Calculated properties

crystal & symmetry & system & measured & method & remark & top zone-centre optical mode [cm^-1] \\
\hline
Hg$_{6}$SSe$_{2}$Te$_{3}$ & P3m1, trigonal & - & - & Stillinger-Weber (force field) & without LO-TO splitting & 321 \\
HfNiGe$_{2}$ & Pmn2$_{1}$, orthorhombic & - & - & SevenNet-0 (machine-learned potential) & without LO-TO splitting & 276 \\
Mn$_{3}$Ir$_{2}$Al$_{3}$ & P-6m2, hexagonal & - & - & SevenNet-0 (machine-learned potential) & without LO-TO splitting & 362 \\
Hg4TeSeS2 & Cm, no. 8 & - & - & SevenNet-l3i5 (machine-learned potential) & without LO-TO splitting & 225 \\
Ti$_{3}$Sn & Pm-3m, cubic & uniaxial strain ε = +0.75% along [001] & - & SevenNet-l3i5 (machine-learned potential) & without LO-TO splitting & 187 \\
GeSSe & - & ultrathin sheet & - & PBE+D3(BJ) & without LO-TO splitting & 365 \\
geikielite (MgTiO$_{3}$) & - & - & highest zone-centre phonon = 714 cm⁻¹ (powder, 293 K, Raman spectroscopy) & DFT (PBE) & without LO-TO splitting & 689 \\
ZrSe$_{2}$ & P-3m1, trigonal & - & - & DFT (LDA) & without LO-TO splitting & 252 \\
ZrPtGe & F-43m, cubic & - & - & DFT (PBE) & without LO-TO splitting & 202 \\
HfZrN2 & P4/mmm & - & - & DFT (PBE) & without LO-TO splitting & 508 \\
KHF$_{2}$ & I4/mcm, tetragonal & +2.4% biaxial strain in (110), no Poisson relaxation & unstrained KHF2 (I4/mcm): highest zone-centre phonon = 1450 cm⁻¹ (infrared absorption between 90 and 293 K) & DFT (LDA) & without LO-TO splitting & 1733 \\
ZrO$_{2}$ & P4$_{2}$/nmc, tetragonal & uniaxial strain ε = +3% along [001] & unstrained ZrO2 (tetragonal, P42/nmc): highest zone-centre phonon = 648 cm⁻¹ (powder, Raman spectroscopy) & DFT (PBEsol) & without LO-TO splitting & 640 \\
GeSi$_{2}$ & I-4m2, tetragonal & biaxially strained by +0.5% in the (001) plane & - & DFT (PBEsol) & without LO-TO splitting & 475 \\
TiN & Fm-3m & on the lattice of ScN & - & DFT (PBE) & without LO-TO splitting & 305 \\
2H-WSe2 & P63/mmc & - & highest zone-centre phonon = 310 cm⁻¹ (resonant Raman scattering) & rev-vdW-DF2 & without LO-TO splitting & 300 \\
w-BN & P63mc & +3% uniaxial strain along [0001], other dimensions held & unstrained BN (hexagonal, AA' stacking, P63/mmc): highest zone-centre phonon = 1366 cm⁻¹ (Raman spectroscopy) & DFT (LDA) & without LO-TO splitting & 1112 \\
Ga$_{2}$Al$_{3}$P$_{2}$As$_{3}$ & R3m, rhombohedral & - & - & GFN1-xTB (tight binding) & without LO-TO splitting & 415 \\
Ba$_{3}$ZrNb$_{2}$O$_{9}$ & P-3m1, trigonal & - & - & MACE-MPA-0 (machine-learned potential) & without LO-TO splitting & 563 \\
Bi$_{2}$S$_{3}$ & - & ultrathin sheet, under an in-plane biaxial strain of +2.4% & - & DFT (PBEsol) & without LO-TO splitting & 248 \\
Sr$_{2}$ZrRuO$_{6}$ & I4/m, tetragonal & - & - & MACE-MPA-0 (machine-learned potential) & without LO-TO splitting & 720 \\
CdHgSeTe & P3m1 & - & - & DFT (PBE) & without LO-TO splitting & 162 \\
B$_{2}$Al$_{3}$P$_{4}$As & R3m, rhombohedral & - & - & PET-MAD-S 1.6 (machine-learned potential) & without LO-TO splitting & 707 \\
polar orthorhombic HfO$_{2}$ & Pca2$_{1}$, orthorhombic & uniaxial ε_[010] = +1.6%, ε$_{⊥}$ = 0 & unstrained HfO2 (P21/c): highest zone-centre phonon = 773 cm⁻¹ (Raman scattering) & DFT (PBEsol) & without LO-TO splitting & 717 \\
Ba2GeVS6 & P-3m1 & - & - & PET-OMat-S (machine-learned potential) & without LO-TO splitting & 333 \\
AlN & Fm-3m, cubic & biaxially strained by -3% in the (110) plane & AlN (F-43m): highest zone-centre phonon = 646 cm⁻¹ (film, infrared spectroscopic ellipsometry) & MEAM (force field) & without LO-TO splitting & 617 \\
L10 PdZn & P4/mmm & - & - & rVV10 & without LO-TO splitting & 192 \\
Ge$_{2}$SSe & - & ultrathin sheet & - & WC & without LO-TO splitting & 307 \\
Al$_{3}$GaInP$_{5}$ & No. 44 & - & - & GFN1-xTB (tight binding) & without LO-TO splitting & 400 \\
AgBF$_{4}$ & Cmcm, orthorhombic & - & - & PET-MAD-S 1.6 (machine-learned potential) & without LO-TO splitting & 1051 \\
ThAu$_{2}$Ge$_{2}$ & P4/nmm, tetragonal & - & - & SevenNet-0 (machine-learned potential) & doubtful: it relaxed to a cell whose proportions differ from the given one's by over 8%; without LO-TO splitting & 244 \\
ZrMo$_{3}$Fe$_{3}$Ge$_{6}$ & Cmm2, orthorhombic & - & - & PET-OMat-S (machine-learned potential) & not the ground state; without LO-TO splitting & 314 \\
B2NP & P-6m2 & - & - & rev-vdW-DF2 & without LO-TO splitting & 1337 \\